Compound; Space group; Case; measured; Functional; Result
Os1 Sb1 V1; F-43m; -; -; r2SCAN; energy of formation -0.18 eV/atom
Ca1 Cs2 O4 Sn1; Pnma; temperature: 300; -; Boltzmann equation in r2SCAN; "mean lattice thermal conductivity in r2SCAN at 300 K 0.84 W/(m K); lattice thermal conductivity in its worst direction at 300 K by the Boltzmann equation in r2SCAN 0.77 W/(m K); ratio of the best direction's lattice thermal conductivity to the worst's at 300 K by the Boltzmann equation in r2SCAN 1.20; mean width of the phonons, as a share of their frequency, at 300 K by the Boltzmann equation in r2SCAN 5.9 %; share of the lattice thermal conductivity that is tunnelling between modes at 300 K by the Boltzmann equation in r2SCAN 38 %"
Be2 Ca1 Si2; I4/mmm; -; -; r2SCAN; "density 2.52 g/cm³; cohesive energy 4.06 eV/atom; states at Fermi level 0.186 per eV per atom"
HgIn2Se4; I-4; -; volume 28.00 Å³/atom (diffraction); r2SCAN; volume 29.4 Å³/atom
As1 Ca3 Sb1; R-3; -; -; r2SCAN; "theoretical Kane energy of the transition across the least direct gap 2.65 eV; theoretical height of the onset of absorption above the band gap 0.16 eV"
O3 Ti1 Tl2; Cmcm; -; -; r2SCAN; theoretical band gap 1.74 eV
Bi1 Li1 Sr1; P4/nmm; -; -; PBEsol, Reuss's bound at 300 K; Reuss bulk modulus at 300 K by PBEsol 29 GPa
Rb2Pt3S4; Fmmm; -; -; r2SCAN; theoretical least direct gap 1.76 eV